Calculated properties

DFT (PBEsol) predicts that magnesium silicide (Mg₂Si) [Fm3̄m] (+3% strain along [001], no Poisson relaxation) has an average nearest-neighbor distance of 2.765 Å, a shortest Mg–neighbor distance in the first coordination shell of 2.765 Å and a distance from magnesium to the furthest atom in its first coordination sphere of 2.765 Å.
DFT (PBEsol) predicts that Heusler TiNi₂Ga has an average volume per atom of 12.3 Å3/atom. When it is measured, the volume is 12.71 Å³/atom (diffraction).